{"formula": "Ag2Mn3S6", "sg": "C2/m, monoclinic", "xc": "r2SCAN meta-GGA", "V/N [Å3/atom]": 18.8}
{"formula": "Pd(NH3)2(NO2)2", "sg": "P-1, triclinic", "xc": "r²SCAN+rVV10", "V/N [Å3/atom]": 9.6}
{"formula": "Cu3SiSe2S2", "sg": "C2, monoclinic", "xc": "r2SCAN meta-GGA", "V/N [Å3/atom]": 18.9}
{"formula": "C8H10O4", "sg": "P-1, triclinic", "xc": "r²SCAN+rVV10", "V/N [Å3/atom]": 8.7, "expt.": "volume 9.33 Å³/atom (293 K, diffraction)"}
{"formula": "CsNaNpBr6", "sg": "P-31c", "xc": "r²SCAN+rVV10", "V/N [Å3/atom]": 41.1}
{"formula": "RhAg8", "sg": "I4/mmm, tetragonal", "xc": "r2SCAN meta-GGA", "V/N [Å3/atom]": 16.8}
{"formula": "Cs2BeCrS4", "sg": "Fddd, orthorhombic", "xc": "r²SCAN+rVV10", "V/N [Å3/atom]": 28.2}
{"formula": "La5Cu4Ag", "sg": "P4/mmm, tetragonal", "xc": "r2SCAN meta-GGA", "V/N [Å3/atom]": 24.9}
{"formula": "BaAsSe2", "sg": "C2", "xc": "r²SCAN+rVV10", "V/N [Å3/atom]": 30.9}
{"formula": "Y2In2Al", "sg": "P4/mbm, tetragonal", "xc": "r2SCAN meta-GGA", "V/N [Å3/atom]": 25.3}
{"formula": "Pt3AuB", "sg": "R-3m", "xc": "r2SCAN meta-GGA", "V/N [Å3/atom]": 14.6}
{"formula": "C4H4Mo2N2O6", "sg": "Pbca, orthorhombic", "xc": "r²SCAN+rVV10", "V/N [Å3/atom]": 10.9, "expt.": "volume 10.90 Å³/atom (293 K, diffraction)"}
{"formula": "Ta2RhPt", "sg": "Cmmm", "xc": "r2SCAN meta-GGA", "V/N [Å3/atom]": 15.8}
{"formula": "Ba4Zn4N", "sg": "I4/mmm", "xc": "r2SCAN meta-GGA", "V/N [Å3/atom]": 30.2}
{"formula": "CsNpS3", "sg": "Pm-3m, cubic", "xc": "r²SCAN+rVV10", "V/N [Å3/atom]": 28.3}
{"formula": "Y(NH3)5(BH4)3", "sg": "P63, hexagonal", "xc": "r²SCAN+rVV10", "V/N [Å3/atom]": 9.3}